DFT results

Within r²SCAN+rVV10, SbO₂F (space group No. 12) is found to have a calculated Eg (direct) of 2.27 eV.
Within r2SCAN meta-GGA, IrSi₃P₃ (space group No. 36) is found to have a calculated Eg (direct) of 1.54 eV. Experiment gives IrSi3P3 (Cm) a smallest direct gap of 1.8 eV (powder, diffuse reflectance).
Within r²SCAN+U, LiLa2MoO6 (space group P21/c) is found to have a calculated Eg (direct) of 1.34 eV.
corundum-type Mg₄Ta₂O₉ was studied in HSE06 hybrid DFT, where its calculated Eg (direct) equals 6.03 eV, its density ρ equals 6.20 g/cm3 and its decomposition energy ΔEd (compound minus competing phases) equals -28 meV atom⁻¹.